PuBi (Fm-3m): calculated and measured properties

### Formation energy
| source | value | notes |
|---|---|---|
| DFT (r2SCAN) | -0.787 eV/atom | calculated |
| r2SCAN+rVV10 | -0.713 eV/atom | calculated |
| MACE-MPA-0 (machine-learned potential) | -0.452 eV/atom | calculated |
| DFT (LDA) | -0.343 eV/atom | calculated |
| MS1 | -0.441 eV/atom | calculated |
| expt. | -117 kJ/mol, or -0.60631 eV/atom | formation enthalpy, 298 K |

### Density
| source | value | notes |
|---|---|---|
| r2SCAN+rVV10 | 11.2 g/cm³ | calculated |
| DFT (PBEsol) | 12.14 g/cm³ | calculated |
| expt. | 11.62 g/cm³ | NaCl type, X-ray density, X-ray diffraction |

### Lattice constant a
| source | value | notes |
|---|---|---|
| DFT (PBEsol) | 6.281 Å | calculated |
| expt. | 6.35 Å | X-ray diffraction |
| expt. | 6.351 Å | fcc |
| expt. | 6.348 Å | X-ray diffraction |